{"compound": "CdTe", "method": "DFT-LDA", "atomic volume [Å³/atom]": 33.1, "experiment": "volume = 34.01 Å³/atom (diffraction)"}
{"compound": "PdAu4", "space_group": "C2/m", "method": "EAM (force field)", "atomic volume [Å³/atom]": 16.5}
{"compound": "Pb2CoZnO4", "space_group": "P4/mmm", "method": "DFT (PBEsol)", "atomic volume [Å³/atom]": 14.7}
{"compound": "A15 Ta3Sn", "method": "DFT (PBE)", "atomic volume [Å³/atom]": 19.0, "experiment": "volume = 18.36 Å³/atom (diffraction)"}
{"compound": "2H-CuAlO2", "space_group": "P63/mmc", "method": "optB88-vdW", "atomic volume [Å³/atom]": 10.2, "experiment": "volume = 9.99 Å³/atom (diffraction)"}
{"compound": "ErNi4Ag", "space_group": "F-43m", "system": "-1% biaxial strain in the (001) plane", "method": "PET-OMat-S (machine-learned potential)", "atomic volume [Å³/atom]": 13.8}
{"compound": "Al5P2As3", "space_group": "R3m", "method": "DFT (PBEsol)", "atomic volume [Å³/atom]": 21.9}
{"compound": "C14 Laves phase NbFe2", "system": "under biaxial strain of -1.5% in the (0001) plane", "method": "MEAM (force field)", "atomic volume [Å³/atom]": 13.5}
{"compound": "Ga5PAs4", "space_group": "R3m", "system": "under biaxial strain of +1% in the (0001) plane", "method": "DFT (PBEsol)", "atomic volume [Å³/atom]": 22.5}
{"compound": "Hf2Ge3O10", "space_group": "C2/m", "method": "MACE-MPA-0 (machine-learned potential)", "atomic volume [Å³/atom]": 11.1}
{"compound": "B2 NiAl", "space_group": "Pm-3m", "method": "CHGNet 0.3.0 (machine-learned potential)", "atomic volume [Å³/atom]": 12.0, "experiment": "volume = 11.96 Å³/atom (diffraction)"}
{"compound": "Na3BrI2", "space_group": "P4/mmm", "method": "PET-OMAD-S (machine-learned potential)", "atomic volume [Å³/atom]": 29.5}
{"compound": "Ba2ZrTiO6", "space_group": "Fm-3m", "system": "+3% biaxial strain in the (001) plane", "method": "DFT (PBEsol)", "atomic volume [Å³/atom]": 14.2}
{"compound": "Ti3Mo3Cu7", "space_group": "R3m", "method": "DFT (PBEsol)", "atomic volume [Å³/atom]": 13.1}
{"compound": "Pt4S7Te", "space_group": "R3m", "method": "MACE-MPA-0 (machine-learned potential)", "atomic volume [Å³/atom]": 21.8}
{"compound": "Pt6GeSi2", "space_group": "P-62m", "system": "-2% axial strain in the [11-20] direction", "method": "PET-OMat-S (machine-learned potential)", "atomic volume [Å³/atom]": 15.3}
{"compound": "Fe4CoPt3", "space_group": "I4/mmm", "system": "under biaxial strain of -1.2% in the (001) plane", "method": "EAM (force field)", "atomic volume [Å³/atom]": 12.3}
{"compound": "SiGe", "space_group": "P3m1", "method": "SCAN", "atomic volume [Å³/atom]": 21.3}
{"compound": "Ti2Ni2GeSi3", "space_group": "Pm", "system": "under biaxial strain of +1% in the (001) plane", "method": "DFT-LDA", "atomic volume [Å³/atom]": 13.4}
{"compound": "CsCl-type InRh", "space_group": "Pm-3m", "method": "MACE-MPA-0 (machine-learned potential)", "atomic volume [Å³/atom]": 17.0, "experiment": "volume = 16.32 Å³/atom (diffraction)"}
{"compound": "Bi3Se4", "space_group": "R-3m", "method": "r2SCAN+rVV10", "atomic volume [Å³/atom]": 29.1, "experiment": "volume = 29.67 Å³/atom (diffraction)"}
{"compound": "AlTaNbMo3", "space_group": "Cmm2", "method": "DFT-LDA", "atomic volume [Å³/atom]": 15.6}
{"compound": "CdZnSnO4", "space_group": "Pmc2_1", "method": "DFT (PBE)", "atomic volume [Å³/atom]": 13.5}
{"compound": "Sn2S3Se", "space_group": "Cm", "system": "Cm order with 38% unlike pairs", "method": "PBE+D3(BJ)", "atomic volume [Å³/atom]": 23.3}
{"compound": "Li2TiMoO6", "space_group": "Pmm2", "method": "CHGNet 0.3.0 (machine-learned potential)", "remark": "doubtful: it relaxed to a cell whose proportions differ from the given one's by over 8%", "atomic volume [Å³/atom]": 12.3}
{"compound": "Ti3GeS4O", "space_group": "P-6m2", "method": "CHGNet 0.3.0 (machine-learned potential)", "atomic volume [Å³/atom]": 17.5}
{"compound": "VTaCSi", "space_group": "R3m", "method": "AM05", "atomic volume [Å³/atom]": 12.6}
{"compound": "phenacite-type Ge3N4", "system": "-0.8% axial strain in the [0001] direction", "method": "MACE-MPA-0 (machine-learned potential)", "atomic volume [Å³/atom]": 12.6}
{"compound": "CdZn3O4", "space_group": "Amm2", "method": "PET-OMAD-S (machine-learned potential)", "atomic volume [Å³/atom]": 12.8}
{"compound": "Ba5Fe2V3O14", "space_group": "P-3m1", "method": "PBE+U", "atomic volume [Å³/atom]": 14.8}
{"compound": "β-ZnP2O6", "system": "-1% axial strain in the [010] direction", "method": "DFT (PBEsol)", "atomic volume [Å³/atom]": 13.4, "experiment": "unstrained ZnP2O6 (Cc): volume = 13.17 Å³/atom (293 K, diffraction)"}
{"compound": "alpha-MoSi2", "system": "-2.4% axial strain in the [001] direction", "method": "PET-MAD-S 1.6 (machine-learned potential)", "atomic volume [Å³/atom]": 13.0, "experiment": "unstrained MoSi2 (I4/mmm): volume = 13.42 Å³/atom (diffraction)"}